rhombohedral TlIn₅Zr₂(BO₃)₈ (R3̄, rhombohedral)
functional: r2SCAN
magnetic moment: 0.00 μB per atom

tetragonal MnAlN₂ (I4̄2d, tetragonal)
functional: r2SCANh
remark: the magnetic order is undecided
magnetic moment: 0.00 μB per atom

rhombohedral MgO (R3̄m, rhombohedral)
functional: r2SCAN
magnetic moment: 0.00 μB per atom

monoclinic Ga₃₁ZrO₄₈ (Cm, monoclinic)
functional: r2SCAN
magnetic moment: 0.00 μB per atom

tetragonal CsAlTa₈SiTe₈ (P4, tetragonal)
functional: r2SCAN+rVV10
magnetic moment: 0.00 μB per atom

orthorhombic In₄S₃ (Pnnm, orthorhombic)
functional: r2SCAN+rVV10
magnetic moment: 0.00 μB per atom

HfTiGe2SbTe (P4/nmm)
functional: r2SCAN+rVV10
magnetic moment: 0.00 μB per atom

tetragonal Ba₅Ge₃ (P4/ncc, tetragonal)
functional: r2SCAN
magnetic moment: 0.00 μB per atom

orthorhombic Ni₂Pt₃Si₃ (Pbam, orthorhombic)
functional: r2SCAN
magnetic moment: 0.00 μB per atom

trigonal Pt₂Ga₂Al (P3̄m1, trigonal)
functional: r2SCAN
magnetic moment: 0.00 μB per atom

monoclinic KPb₅GaO₁₂ (C2/m, monoclinic)
functional: r2SCAN+rVV10
magnetic moment: 0.00 μB per atom

Hf2TiTa5Au2 (Pmma)
functional: PBEsol
magnetic moment: 0.00 μB per atom

cubic Li₁₆Ba₆Pd₇ (Fm3̄m, cubic)
functional: r2SCAN
magnetic moment: 0.00 μB per atom

monoclinic MgNiGe₂O₆ (C2/c, monoclinic)
functional: r2SCAN
magnetic moment: 0.00 μB per atom

trigonal Ag₃Al₂O₄ (P3̄m1, trigonal)
functional: r2SCAN
magnetic moment: 0.00 μB per atom

monoclinic CsTi₃O₆ (C2/m, monoclinic)
functional: r2SCAN
remark: the magnetic order is undecided
magnetic moment: 0.10 μB per atom

orthorhombic MnB (Cmcm, orthorhombic)
functional: r2SCAN
magnetic moment: 1.04 μB per atom
measured: saturation moment per atom = 0.77 μB (10 K, vibrating-sample magnetometry)

MgSi2O5 (C2/c)
functional: r2SCAN
magnetic moment: 0.00 μB per atom

orthorhombic Ac₂Pd₆Si (Pmmn, orthorhombic)
functional: LDA
magnetic moment: 0.00 μB per atom

full-Heusler Ru₂VSi
functional: r2SCAN
remark: the magnetic order is undecided
magnetic moment: 0.00 μB per atom

rhombohedral Sc₅Zr₂Ta₃Os₁₀ (R3m, rhombohedral)
functional: r2SCAN
magnetic moment: 0.00 μB per atom

ThCu4Cd (F-43m)
functional: r2SCAN
magnetic moment: 0.00 μB per atom

Cu2TiO3 (P63/mmc)
functional: HSE06
magnetic moment: 0.00 μB per atom

orthorhombic NiIn₈Se₆ (Pnnm, orthorhombic)
functional: r2SCAN+rVV10
magnetic moment: 0.00 μB per atom

Mg4B6O13 (I-43m)
functional: HSEsol
magnetic moment: 0.00 μB per atom

tetragonal TaNi₁₂CuZn₂ (I4/mmm, tetragonal)
functional: r2SCAN
magnetic moment: 0.26 μB per atom

tetragonal Mg₂Ni₃Al₂ (I4/mmm, tetragonal)
functional: r2SCAN
magnetic moment: 0.00 μB per atom

V10Ge5C6 (P-6m2)
functional: r2SCAN
magnetic moment: 0.00 μB per atom

trigonal NiPt₃Al₆ (P3̄m1, trigonal)
functional: r2SCAN
magnetic moment: 0.00 μB per atom

tetragonal Fe₃Sb₂O₁₀ (P4₂/mnm, tetragonal)
functional: r2SCAN+U
remark: the magnetic order is undecided
magnetic moment: 0.27 μB per atom

orthorhombic Mg₂Ti₅ReN₈ (Immm, orthorhombic)
functional: r2SCAN
remark: the magnetic order is undecided
magnetic moment: 0.00 μB per atom

hexagonal Ti₈Ga₅N₄ (P6̄m2, hexagonal)
functional: PBEsol
magnetic moment: 0.00 μB per atom